DFT results

At the a learned potential, on a structure that the potential relaxed and DFT didn't level, K2CaSe2 [P-4m2, no. 115] shows an equilibrium volume V_0 from ML force field relaxation only (no DFT relaxation) of 31.80 Å³/atom, a MLIP formation energy (MLIP-relaxed structure, no DFT relaxation) of -1.554 eV atom⁻¹ and a ML-potential decomposition energy (negative if stable, structure relaxed by the potential and not by DFT) of 141 meV per atom.
At the a learned potential, on a structure that the potential relaxed and DFT didn't level, LaTe2I [C2/m, no. 12] shows an equilibrium volume V_0 from ML force field relaxation only (no DFT relaxation) of 34.02 Å³/atom, a MLIP formation energy (MLIP-relaxed structure, no DFT relaxation) of -1.197 eV atom⁻¹ and a ML-potential decomposition energy (negative if stable, structure relaxed by the potential and not by DFT) of 220 meV per atom.
According to a learned potential, on a structure that the potential relaxed and DFT didn't, BiAlO3 [P-31m] has an equilibrium volume V_0 from ML force field relaxation only (no DFT relaxation) of 18.26 Å³/atom, a MLIP formation energy (MLIP-relaxed structure, no DFT relaxation) of -2.279 eV atom⁻¹ and a ML-potential decomposition energy (negative if stable, structure relaxed by the potential and not by DFT) of 72 meV per atom.
At the a learned potential, on a structure that the potential relaxed and DFT didn't level, Cu6Se5 [R-3m, no. 166] shows an equilibrium volume V_0 from ML force field relaxation only (no DFT relaxation) of 17.85 Å³/atom, a MLIP formation energy (MLIP-relaxed structure, no DFT relaxation) of -0.053 eV atom⁻¹ and a ML-potential decomposition energy (negative if stable, structure relaxed by the potential and not by DFT) of 156 meV per atom.
According to a learned potential, on a structure that the potential relaxed and DFT didn't, LiBF4 [Cmcm] has an equilibrium volume V_0 from ML force field relaxation only (no DFT relaxation) of 10.17 Å³/atom, a MLIP formation energy (MLIP-relaxed structure, no DFT relaxation) of -3.211 eV atom⁻¹ and a ML-potential decomposition energy (negative if stable, structure relaxed by the potential and not by DFT) of 8 meV per atom. When LiBF4 (P3121) is measured, the volume is 12.67 Å³/atom (200 K, diffraction) and the formation enthalpy is -1838.4 kJ/mol (298 K).
According to a learned potential, on a structure that the potential relaxed and DFT didn't, Pt4CdPbSi [P4/mmm, no. 123] has an equilibrium volume V_0 from ML force field relaxation only (no DFT relaxation) of 16.69 Å³/atom, a MLIP formation energy (MLIP-relaxed structure, no DFT relaxation) of -0.264 eV atom⁻¹ and a ML-potential decomposition energy (negative if stable, structure relaxed by the potential and not by DFT) of 180 meV per atom.
According to a learned potential, on a structure that the potential relaxed and DFT didn't, NaCa3NbN4 [I41/a, no. 88] has an equilibrium volume V_0 from ML force field relaxation only (no DFT relaxation) of 17.02 Å³/atom, a MLIP formation energy (MLIP-relaxed structure, no DFT relaxation) of -0.993 eV atom⁻¹ and a ML-potential decomposition energy (negative if stable, structure relaxed by the potential and not by DFT) of 35 meV per atom.
At the a learned potential, on a structure that the potential relaxed and DFT didn't level, In7Ta4F24 [P-1, no. 2] shows an equilibrium volume V_0 from ML force field relaxation only (no DFT relaxation) of 17.44 Å³/atom, a MLIP formation energy (MLIP-relaxed structure, no DFT relaxation) of -2.715 eV atom⁻¹ and a ML-potential decomposition energy (negative if stable, structure relaxed by the potential and not by DFT) of 52 meV per atom.